First-principles data

HSE06 hybrid DFT gives CuPdRh<sub>2</sub>O<sub>6</sub> in Cmmm, orthorhombic a computed band gap of 0.00 eV.
r2SCAN meta-GGA predicts that W<sub>2</sub>Cr<sub>4</sub>Al<sub>3</sub>C<sub>3</sub> in C2/c, monoclinic has a computed band gap of 0.00 eV.
r2SCAN+rVV10 predicts that C<sub>22</sub>H<sub>8</sub>F<sub>8</sub>I<sub>4</sub> in P-1, triclinic has a computed band gap of 3.06 eV.
HSE06 hybrid DFT predicts that SrAl<sub>2</sub>Ge<sub>2</sub> in P-3m1, trigonal has a computed band gap of 0.00 eV.
HSE06 hybrid DFT gives Li<sub>2</sub>MgGeBr<sub>6</sub> in R3, rhombohedral a computed band gap of 4.13 eV.
HSE06 hybrid DFT predicts that CaZnO<sub>2</sub> in Pnma, orthorhombic has a computed band gap of 3.76 eV.
r2SCAN meta-GGA predicts that SrAu2In5 in Immm has a computed band gap of 0.00 eV.
HSE06 hybrid DFT predicts that Fe<sub>2</sub>RhPt<sub>4</sub>Cu in P4mm, tetragonal has a computed band gap of 0.00 eV.
HSE06 hybrid DFT gives Rb3NaMnCl6 in R-3m a computed band gap of 4.88 eV.
HSE06 hybrid DFT predicts that NaPrW<sub>2</sub>O<sub>8</sub> in C2/m, monoclinic (remark: 4f levels left out) has a computed band gap of 5.21 eV.
HSE06 hybrid DFT predicts that indium(III) fluoride in Cmcm, orthorhombic has a computed band gap of 6.47 eV. In the lab, InF3 (R-3c) shows a band gap of 8.2 eV.
HSE06 hybrid DFT gives BiScF<sub>6</sub> in R-3, rhombohedral a computed band gap of 6.82 eV.
HSE06 hybrid DFT gives AsS<sub>5</sub>F in P1, triclinic a computed band gap of 1.89 eV.
r2SCAN meta-GGA predicts that Li<sub>3</sub>CeTh<sub>2</sub>Se<sub>6</sub> in C2/m, monoclinic has a computed band gap of 0.00 eV.
r2SCAN meta-GGA gives La5Co2Ni in I4/mcm a computed band gap of 0.00 eV.
r2SCAN meta-GGA predicts that FeIr3Ga2 in P4/mmm has a computed band gap of 0.00 eV.
r2SCAN meta-GGA predicts that MnNi3Rh4 in Pmma has a computed band gap of 0.00 eV.
HSE06 hybrid DFT gives lithium aluminium amide in P2<sub>1</sub>/c, monoclinic a computed band gap of 5.01 eV.
HSE06 hybrid DFT gives YAgSnS<sub>3</sub> in Pnma, orthorhombic a computed band gap of 1.89 eV.
r2SCAN meta-GGA gives MgPd<sub>7</sub>Au<sub>4</sub> in P-1, triclinic a computed band gap of 0.00 eV.
HSE06 hybrid DFT gives KOs<sub>2</sub>O<sub>6</sub> in P-1, triclinic a computed band gap of 0.00 eV. In experiments on KOs2O6 (Fd-3m), the band gap is 0 eV (a metal, no gap).
HSE06 hybrid DFT predicts that Cs3KZn2H8 in P-3m1, No. 164 has a computed band gap of 4.74 eV.
HSE06 hybrid DFT gives Ca(OH)At in C2/m, monoclinic a computed band gap of 3.44 eV.
HSE06 hybrid DFT predicts that Na<sub>4</sub>Ac<sub>3</sub>NpS<sub>8</sub> in R-3m, rhombohedral has a computed band gap of 2.20 eV.